First-principles data

CdGa4Sb4Se (No. 160)
functional: PET-MAD-S 1.6 (machine-learned potential)
shear modulus (VRH average): 25.75 GPa
Hill-averaged Young's modulus: 65.49 GPa
single-crystal elastic constant C11: 86.19 GPa
single-crystal elastic constant C12: 29.96 GPa
single-crystal elastic constant C13: 25.63 GPa
single-crystal elastic constant C33: 95.25 GPa

Pr2ZrO2 (No. 139)
functional: MS1
spin polarization near the Fermi level: 46.83 %
largest single-site spin moment (m_max): 1.756 μ_B

V3Si4C7 (No. 160), 7.5 GPa
functional: PBEsol
volume: 10 Å^3/atom

NbO2 (C2/m)
functional: r²SCAN
d_min(Nb–any atom): 1.776 angstrom

ZrTaCoNi3 (No. 160)
functional: PBEsol
D(E) averaged from about 0.4 eV below to about 0.4 eV above EF: 1.141 states/eV per atom

Mo2Co5NiAl4 (No. 139)
functional: r²SCAN
D(E) averaged from about 0.4 eV below to about 0.4 eV above EF: 0.611 states/eV per atom
shear modulus (VRH average): 121.9 GPa
Hill-averaged Young's modulus: 308.7 GPa
single-crystal elastic constant C11: 372.1 GPa
single-crystal elastic constant C12: 123.3 GPa
single-crystal elastic constant C13: 177.3 GPa

Ti5Pd (No. 123), uniaxial strain ∥ [001]: +0.8%
functional: EAM (force field)
energy relative to the unstrained structure: 0.149 meV atom⁻¹
longitudinal stress in uniaxial tension (+) or compression (−): 0.345 GPa

Rb2TeO2F4 (I4/m)
functional: HLE16
theoretical minimum direct band gap: 3.516 eV

N (P-1), +0.75% uniaxial strain along [010]
functional: r2SCANh
theoretical minimum direct band gap: 8.701 eV
experimental value: N2 (Pa-3): optical gap = 8.5 eV (film, 6 K, VUV absorption)

Sn2GePb (No. 187)
functional: PET-OMAD-S (machine-learned potential)
volume: 33 Å^3/atom

Ge3Si (No. 11), (001) in-plane biaxial strain of +2%, no out-of-plane cell relaxation
functional: LDA
remark: without LO-TO splitting
ω_max(Γ): 452 cm^-1

Ru2CoAl2 (No. 139)
functional: HSE06
theoretical energy gap: 0.0 eV

CaCdPH (No. 186), -1% (0001) biaxial strain
functional: HSE06
theoretical energy gap: 1.9 eV

ErRu2GeC (No. 63)
functional: PBEsol
volume: 15 Å^3/atom

HfTi2Se6 (No. 12)
functional: r2SCAN+D3(BJ)
⟨d⟩ from the Hf site to its 6 NNs: 2.640 angstrom

CoNiAl2 (No. 225), at the lattice parameters of NiAgAl2
functional: GAM
D(E) averaged from about 0.2 eV below to about 0.2 eV above EF: 0.441 states/eV per atom
mean carrier speed at the Fermi energy: 5.083 10⁵ m/s
spin polarization near the Fermi level: -17.85 %
largest single-site spin moment (m_max): 1.215 μ_B

ZrPdHg2 (No. 123)
functional: MS-PBEl
remark: doubtful
mean carrier speed at the Fermi energy: 4.141 10⁵ m/s

TiNb6In (Amm2)
functional: MACE-MPA-0 (machine-learned potential)
lowest zone-centre optic mode frequency (negative when imaginary): 97.74 cm^-1

NiWP2 (No. 194)
functional: PBEsol
D(E) averaged from about 0.2 eV below to about 0.2 eV above EF: 0.254 states/eV per atom
shear modulus (VRH average): 121.7 GPa
Hill-averaged Young's modulus: 307.6 GPa
single-crystal elastic constant C11: 336.8 GPa
single-crystal elastic constant C12: 145.9 GPa
single-crystal elastic constant C13: 149.2 GPa

WTeO6 (No. 65), -1.6% (100) biaxial strain
functional: r²SCAN
volume: 14 Å^3/atom

PbCO3 (Pmmn)
functional: r²SCAN
theoretical energy gap: 3.7 eV
experimental value: PbCO3 (Pnma): band gap = 4.4 eV

CrCo (R-3m)
functional: LDA
D(E) averaged from about 0.2 eV below to about 0.2 eV above EF: 1.250 states/eV per atom
mean carrier speed at the Fermi energy: 3.515 10⁵ m/s

LiZrCoPb (No. 131)
functional: r²SCAN
volume: 17 Å^3/atom

Ti4ZnSiC2 (P-6m2)
functional: r²SCAN
D(E) averaged from about 0.2 eV below to about 0.2 eV above EF: 0.433 states/eV per atom